DFT results

Within EAM (force field), Fe7Ni9 intermetallic (No. 139) (remark: not the ground state; doubtful: it relaxed to a cell whose proportions differ from the given one's by over 8%) is found to have a volume per atom of 11 Å3/atom. Within SevenNet-l3i5 (machine-learned potential), MnAu2Ag6 intermetallic (No. 2) is found to have an E_form of 0.0 eV/atom. Within r²SCAN, cesium magnesium cadmium phosphide (CsMg3CdP3) (No. 25) (at the lattice parameters of CsMg3CdAs3) is found to have a Debye temperature ΘD from the average sound velocity of 244.4 K. calcium squarate (No. 141) (+1.6% uniaxial strain parallel to [100]) was studied in RS-DDH, where its theoretical electronic band gap equals 7.1 eV. Within r²SCAN, silver tantalate (No. 12) (1.5 GPa) is found to have a largest Ta–ligand distance in the first coordination shell of 2.219 Å and a ΔV/V of -1.468 %. Within HSE, Rb2K2Ag2AsP (P1) (P1 order with 67% unlike pairs) (remark: doubtful: it includes the strain energy of another functional's geometry) is found to have a relative energy E_rel (reference: Pm ordering) of 0.110 meV/atom. Within HSE, iron cobalt silicide (Fe2Co2Si) (No. 166) is found to have a theoretical electronic band gap of 0.0 eV. tantalum selenide (TaSe5) (No. 63) (under biaxial strain of +0.5% in the (100) plane) was studied in r2SCAN+D3(BJ), where its largest Ta–ligand distance in the first coordination shell equals 2.672 Å and its strain perpendicular to the (100) plane equals -0.197 %. K2Fe2AlGaH12 (No. 5) (under biaxial strain of +3% in the (001) plane) was studied in r²SCAN, where its volume per atom equals 11 Å3/atom. Within HSE, 10H-zinc sulfide (No. 186) (+2.25% shear, axes [11-20] and [1-100]) is found to have a theoretical Eg (direct) of 3.359 eV. Measurements on unstrained ZnS (β, F-43m) find a band gap of 3.6 eV (0 K). Within r2SCAN+rVV10, manganese nickel chloride (MnNiCl6) (No. 162) is found to have a volume per atom of 22 Å3/atom. Within BLYP+D3(BJ), magnesium mercury sulfide (MgHg3S4) (No. 160) (under biaxial strain of +0.8% in the (0001) plane) is found to have a strain energy of 0.864 meV/atom and an average in-plane normal stress (+ tensile, − compressive) of 0.665 GPa. Within PET-OMAD-S (machine-learned potential), lithium thallium gallium selenide (Li2TlGaSe4) (No. 40) is found to have a GH of 13.36 GPa, a Hill Young's modulus EH of 35.21 GPa, a maximum zone-centre vibrational frequency of the computational cell of 420.1 cm^-1, a relative energy E_rel (reference: I-4 ordering) of 26.17 meV/atom, a ν_VRH of 0.317 and a polycrystalline longitudinal elastic wave velocity vl of 3.143 km/s. Within r2SCAN+rVV10, a sheet of Mo2S3Te is found to have a theoretical electronic band gap of 1.5 eV. Hg3Zn3Se4Te2 (No. 156) (-4.5% uniaxial strain parallel to [0001]) was studied in HSEsol, where its theoretical electronic band gap equals 0.5 eV. Within GGA-PBEsol, platinum nickel germanide (PtNi2Ge4) (No. 166) (under biaxial strain of -2.4% in the (0001) plane) is found to have a volume per atom of 15 Å3/atom. Within rMS-RPBEl, V2Pt3Zn intermetallic (No. 123) (remark: doubtful: it includes the strain energy of another functional's geometry) is found to have an E_form of -0.6 eV/atom. orthorhombic TiNiSi (No. 62) was studied in PET-OMat-S (machine-learned potential), where its volume per atom equals 13 Å3/atom. Experimentally, it has a volume of 13.19 Å³/atom (diffraction). Within BEEF-vdW, Mo2Ag2CuAl3 intermetallic (No. 99) is found to have an E_form of 0.1 eV/atom. Within HSE, scandium chromium gold carbide (Sc2CrAuC) (No. 65) (ferromagnetic alignment) is found to have a theoretical electronic band gap of 0.0 eV. Within r²SCAN, zinc silicate-V (under biaxial strain of -3% in the (001) plane) is found to have a theoretical electronic band gap of 3.0 eV. In experiments on unstrained Zn2SiO4 (willemite, R-3), the band gap is 5.4 eV. ZnHg2STe2 (No. 156) was studied in SG4, where its lowest Γ-point phonon frequency excluding acoustic modes (imaginary reported as negative) equals 16.06 cm^-1. Ge10SiC (Cm) (at 1 GPa) was studied in GFN1-xTB (tight binding), where its DOS within ~0.4 eV of EF equals 0.119 states/eV per atom. Within r²SCAN, Nb3Mn5Co3Zn (P3m1) (remark: doubtful: it includes the strain energy of another functional's geometry) is found to have an E_form of 0.0 eV/atom.